Calculated properties

## Ge4SiC3 [P3m1, trigonal]
DFT (r2SCAN) results
lowest optical phonon at the zone centre (negative if imaginary): 50.69 cm⁻¹

## RbIrS2 [R3m, rhombohedral]
r²SCAN+D3(BJ)-ATM results
remark: doubtful: it includes the strain energy of another functional's geometry
formation energy: -0.92 eV/atom

## Ag4IClBr2 [I-4, tetragonal]
HLE16 results
mean electron effective mass: 0.39 m_e

## cubic InN
vdW-DF3-opt1 results
remark: without LO-TO splitting
highest zone-center phonon frequency: 449 cm-1
lab value: InN (F-43m): highest zone-centre phonon 457 cm⁻¹ (film, Raman scattering)

## Ba2HgTe2F2 [P-4m2]
DFT (r2SCAN) results
remark: without LO-TO splitting
highest zone-center phonon frequency: 244 cm-1

## Pb3SnS4 [Amm2, orthorhombic], (001) plane strained biaxially by -0.8%
optB86b-vdW results
energy relative to the unstrained cell: 1.466 meV/atom
mean in-plane stress, positive in tension: -1.136 GPa

## WV [Pm-3m, cubic]
DFT (LDA) results
formation energy: -0.10 eV/atom

## Y5SbP4 [Immm, orthorhombic], strained +6.75% in shear between [010] and [001]
OFR2 results
density of states within about 0.2 eV of the Fermi level: 0.119 states/eV per atom

## Sr2SnO4 [Pbam, orthorhombic]
DFT (r2SCAN) results
volume: 14.8 Å³/atom

## MgCd2Te3 [Cmc21], on the lattice of MgHg2Te3
DFT (r2SCAN) results
remark: without LO-TO splitting
highest zone-center phonon frequency: 247 cm-1

## Ti3Co2Ir3 [P-62m, hexagonal], ε_[0001] = -3.6%, uniaxial
hybrid DFT (HSE06) results
density of states within about 0.2 eV of the Fermi level: 0.687 states/eV per atom
energy relative to the unstrained cell: 19.43 meV/atom
uniaxial stress, positive in tension: -13.25 GPa

## ceria (CeO2) [Fm-3m]
r²SCAN0+SOC results
theoretical band gap: 4.50 eV
lab value: band gap 3.2 eV (fluorite, single crystal, UV-visible absorption)

## BaCaSnBi [Pmmm, orthorhombic]
MS-B86bl results
formation energy: -0.65 eV/atom

## SnHgZn3S3Te2 [Cm]
DFT (PBEsol) results
remark: doubtful
mean electron effective mass: 0.23 m_e

## Hf2SnC [R3m]
DFT (r2SCAN) results
volume: 17.4 Å³/atom

## CaZrPd2 [P4/mmm, tetragonal]
AM05 results
formation energy: -0.64 eV/atom

## MoPd2 [Immm, orthorhombic], at the lattice parameters of TiPd2
DFT (r2SCAN) results
mean distance to the nearest neighbour: 2.705 Å
mean distance from the Mo site to its 12 nearest neighbours: 2.800 Å

## Ca3Mg3Ag5Au [Cm]
DFT (PBEsol) results
volume: 21.9 Å³/atom

## Hg5SSe4 [R3m]
PET-OMat-S (machine-learned potential) results
formation energy: -0.18 eV/atom

## NbAu2 [P6/mmm, hexagonal], P = 12 GPa
DFT (PBEsol) results
lowest optical phonon at the zone centre (negative if imaginary): 59.03 cm⁻¹

## CuAgHgSnSe2Te2 [C2], -0.8% biaxial strain in the (010) plane
PET-OMat-S (machine-learned potential) results
remark: without LO-TO splitting
highest zone-center phonon frequency: 192 cm-1

## K2NaSb [F-43m]
DFT (PBEsol) results
elastic constant C44: 11.40 GPa
Poisson's ratio (Hill average): 0.281
longitudinal speed of sound in a polycrystal: 3.105 km/s
transverse speed of sound in a polycrystal: 1.713 km/s
elastic Debye temperature: 178.2 K

## PrInSe2 [Amm2, orthorhombic]
HSE12s results
theoretical band gap: 0.00 eV

## Sr2SiO4 [I4/mmm, tetragonal]
DFT (PBEsol) results
mean electron effective mass: 0.53 m_e